Calculated properties

Within HSEsol, Ti2InN MAX phase is found to have an average DOS within approximately ±0.2 eV of the Fermi level of 0.396 states/eV per atom.
MgRhCuZn [#47] was studied in DFT-PBEsol, where its Poisson's ratio (Hill) equals 0.305, its polycrystalline longitudinal sound velocity equals 5.222 km s⁻¹, its transverse sound velocity vt of the polycrystalline aggregate equals 2.764 km s⁻¹ and its Debye characteristic temperature from elastic data equals 386.0 K.
Within DFT-PBEsol, YSc2GaN [#123] is found to have an E_f of -1.17 eV atom⁻¹.
LaLuZrGa2 [#119] (pressurized to 8 GPa) was studied in DFT-HSE06, where its average DOS within approximately ±0.2 eV of the Fermi level equals 0.788 states/eV per atom.
Within DFT-HSE06, La2Ag2O5 [C2/m] is found to have an average DOS within approximately ±0.2 eV of the Fermi level of 0.189 states/eV per atom.
Sc3Pd2Ni [#123] was studied in DFT (LDA), where its average DOS within approximately ±0.2 eV of the Fermi level equals 0.627 states/eV per atom.
Within DFT-HSE06, GaGeP [#156] is found to have an E_f of -0.31 eV atom⁻¹.
Within r2SCAN+D3(BJ), NaAu2Cl3 [#139] (lattice parameters set to NaAg2Cl3 values) is found to have an average DOS within approximately ±0.2 eV of the Fermi level of 0.134 states/eV per atom.
Within DD-r2SCANH, sulfuryl chloride [#43] (pressurized to 2 GPa) is found to have a calculated electronic band gap of 7.60 eV.
Within DFT-PBEsol, Ta3Ge2Sn [#156] is found to have a volume of 20.6 Å^3/atom.
bismuth scandate [#161] was studied in DFT-PBEsol (remark: doubtful), where its phonon thermal conductivity along the c-axis at 300 K equals 3.801 W/m·K.
triiron tetraselenide [#227] was studied in DFT-r2SCAN (remark: not the ground state; doubtful), where its volume equals 20.3 Å^3/atom. In experiments on Fe3Se4 (C2/m), the volume is 17.70 Å³/atom (diffraction).
Within PET-MAD-S 1.6 (machine-learned potential), Sn2S3Se [#46] (under biaxial strain of -3% in the (001) plane) is found to have a volume of 23.4 Å^3/atom.
La2NiSi3 [#25] was studied in DFT-r2SCAN, where its electron mean free path at 300 K equals 5.751 nm.
Within WC, AuBSe2 [#122] (remark: without LO-TO splitting) is found to have a highest Γ-point phonon frequency of 570 cm^-1.
Within r2SCAN+rVV10, Hf3TiN4 [#65] is found to have an E_f of -2.05 eV atom⁻¹.